Simulation summary

formula & symmetry & system & functional & computed electronic band gap [eV] & experiment \\
\hline
SrSi$_{7}$P$_{10}$ & No. 1 & - & r2SCAN & 1.00 & - \\
Bi1.5In0.5Se3 & R-3m & random alloy & HSE06 & 1.29 & Bi1.5In0.5Se3 (alloy, R-3m): band gap 0.6 eV (film, optical) \\
In$_{6}$W$_{0.5}$Te$_{0.5}$O$_{12}$ & No. 148 & randomly substituted solid solution & HSE06 & 3.23 & - \\
Zr$_{x}$Ti$_{1-x}$O$_{2}$ (x = 0.95) & No. 14 & randomly substituted solid solution & HSE06 & 4.63 & - \\
Sc$_{2}$GeSiO$_{7}$ & No. 12 & randomly substituted solid solution & HSE06 & 6.43 & - \\
NiMnF6 & R-3 & - & r²SCAN+U & 2.71 & - \\
Mg0.754Zn0.246O & Fm-3m & random alloy & HSE06 & 5.03 & - \\
In$_{0.75}$Ga$_{6.25}$Te$_{10}$ & No. 155 & randomly substituted solid solution & HSE06 & 1.60 & - \\
Sr$_{2}$Ni$_{3}$ & No. 164 & - & r²SCAN+rVV10 & 0.00 & - \\
CaCoSi & No. 129 & - & r²SCAN+rVV10 & 0.00 & - \\
AgIn(Se$_{1-x}$S$_{x}$)$_{2}$ (x = 0.25) & No. 122 & randomly substituted solid solution & HSE06 & 1.06 & - \\
Bi$_{x}$Eu$_{1-x}$VO$_{4}$ (x = 0.25) & No. 141 & randomly substituted solid solution & HSE06 & 2.99 & - \\
Hg$_{x}$Mg$_{1-x}$Te (x = 0.114) & No. 216 & randomly substituted solid solution & HSE06 & 2.64 & - \\
(Ga$_{x}$Y$_{1-x}$)$_{2}$O$_{3}$ (x = 0.9375) & No. 12 & randomly substituted solid solution & HSE06 & 4.15 & - \\
(Lu$_{x}$Gd$_{1-x}$)$_{2}$O$_{3}$ (x = 0.75) & No. 206 & randomly substituted solid solution & HSE06 & 5.26 & - \\
1T-ZrSe2 & P-3m1 & - & r²SCAN+rVV10 & 0.59 & optical gap 1.2 eV (nominal composition, actually Se-deficient, optical measurements) \\